DFT results

| Compound | Space group | Method | Volume [Å³/atom] | expt. |
|---|---|---|---|---|
| Be7Cd8SnSi16As32 | I-4 | HSE06 | 22 | - |
| Cu15 La16 Mn1 Sb32 | I-42m, No. 121 | r2SCAN+rVV10 | 25 | - |
| Ba8 O24 Sb4 Zr3 | P-3m1, No. 164 | HSE06 | 14 | - |
| Cu8 Mn1 | I4/mmm, No. 139 | r²SCAN | 12 | - |
| InAl3N4 | Cm | r²SCAN | 12 | - |
| Ge1 Ni4 P3 Y2 | P4mm, No. 99 | r²SCAN | 14 | - |
| Co5 Fe1 Ga4 | R-3m, No. 166 | r²SCAN | 12 | - |
| Ni2 Sc1 Sn2 Ti1 | R3m, No. 160 | r2SCAN+rVV10 | 18 | - |
| Cr1 O4 U1 | Pbcn, No. 60 | HSE06 | 12 | volume = 12.09 Å³/atom (diffraction) |
| Bi24RuSb7S48 | P1 | r2SCAN+rVV10 | 26 | - |
| Ga12 Mg1 Y4 | Im-3m, No. 229 | r²SCAN | 19 | - |
| TbAgGa2 | Cmcm | r²SCAN | 19 | - |
| Au4 K2 Na1 | R-3m, No. 166 | r2SCAN+rVV10 | 31 | - |
| Bi1 Pt1 Se1 | P2_13, No. 198 | r²SCAN | 23 | - |
| H1 N8 Zr10 | P-1, No. 2 | r²SCAN | 13 | - |
| Ni1 O3 Sn1 | R-3, No. 148 | r2SCAN+U | 11 | - |